DFT results

Calculations on wurtzite GaAs with r2SCAN yield a theoretical minimum direct band gap of 0.943 eV. As measured, GaAs (F-43m) has a band gap of 1.4 eV (300 K).
With r2SCAN, we obtain for SnInAu4 in R3 a volume of 20.1 Å3/atom.
Calculations on 2H-Ag (uniaxial strain ∥ [0001]: -1%) with PET-OMAD-S (machine-learned potential) yield a lowest Γ-point phonon frequency excluding acoustic modes (imaginary reported as negative) of 66.85 cm^-1.
Calculations on WC-type HfN with r2SCAN yield a volume of 12.0 Å3/atom. In the lab, HfN (Fm-3m) shows a volume of 11.53 Å³/atom (diffraction).
Calculations on GaInSeTe in Fmmm with PBEsol yield a volume of 27.4 Å3/atom.
With PBE, we obtain for RuTiPb2O6 in Pmm2 ((001) in-plane biaxial strain of -0.8%) (remark: doubtful: the k-mesh, or the interpolation on it, may be too coarse) a density of states within about 0.2 eV of the Fermi energy of 0.363 states/eV per atom and a spin polarisation near the Fermi level of 18.87 %.
Calculations on TiAl2PbO6 in I-42m (at 10 GPa) with LDA yield a theoretical minimum direct band gap of 1.313 eV.
With PBE+D3(BJ), we obtain for 3R-MoSe2 ((0001) in-plane biaxial strain of +0.75%) an electron effective mass of 0.59 m₀. Experimentally, MoSe2 (P63/mmc) has an electron mass of 0.8 m_e (monolayer).
With r2SCAN, we obtain for InIrAs in F-43m a ΔEf of -0.13 eV/atom.
With WC, we obtain for a sheet of Bi2S3 a theoretical minimum direct band gap of 1.381 eV.
With PBE, we obtain for a nanosheet of CaH4ZnO4 (in-plane strain: +1%, biaxial) a vertical height h between the lowest and highest atoms of 4.091 Å, a minimum first-shell distance around H of 0.968 Å and a longest H bond length in the first coordination shell of 0.970 Å.
With PET-MAD-S 1.6 (machine-learned potential), we obtain for L12 ScAl3 in Pm-3m a volume of 17.2 Å3/atom.
Calculations on Zn3BeS4 in P3m1 ((11-20) in-plane biaxial strain of +2%) with PBE0@PBE yield a theoretical minimum direct band gap of 4.247 eV.
With MACE-MPA-0 (machine-learned potential), we obtain for Ti7IrSi8 in Pm an incompressibility of 146 GPa.
Calculations on SiBr4 in P21/c (at 0.5 GPa) with r2SCAN+D3(BJ) yield a longest Br bond length in the first coordination shell of 2.193 Å and a relative volume change of -5.504 %.
Calculations on SnSiGe8C2 in Cm ((010)-plane biaxial strain: +1.6%, cell clamped out of plane) with PBE yield a density of states within about 0.4 eV of the Fermi energy of 0.104 states/eV per atom.
With PBE, we obtain for GaFe3O6 in R3 (remark: doubtful) a theoretical bandgap energy of 0.54 eV.
Calculations on cubic perovskite CoSrO3 in Pm-3m (AFM, alternating (111) planes) with PBE yield a volume of 11.4 Å3/atom. As measured, CoSrO3 (Pm-3m) has a volume of 11.23 Å³/atom (diffraction).
Calculations on Cu2OSe in P3m1 with PBEsol yield a volume of 14.7 Å3/atom.
Calculations on B3 AlSb (uniaxial strain ∥ [111]: +1%) with PBE+D3(BJ) yield a hole effective mass (harmonic mean over directions) of 0.177 m₀. Experiment gives unstrained AlSb (F-43m) a hole mass of 0.4 m_e (mean value).
With r2SCAN, we obtain for MnFe2Pd4Pt5 in Pmm2 (-1% uniaxial strain along [010]) a magnetization M of 1.17 Bohr magnetons per atom.
With LDA, we obtain for Pt2Mn5Re in P4/mmm ((001) in-plane biaxial strain of +3%) a magnetization M of 0.46 Bohr magnetons per atom.
With PBE, we obtain for Sn2Cu4SiGeO12 in R3 a ΔEf of -1.18 eV/atom.
Calculations on InScYN3 in C2/m (ordering with C2/m symmetry, 71% of pairs unlike) with r2SCAN yield an energy relative to the C2/m ordering with 57% unlike pairs of 13.71 meV/atom.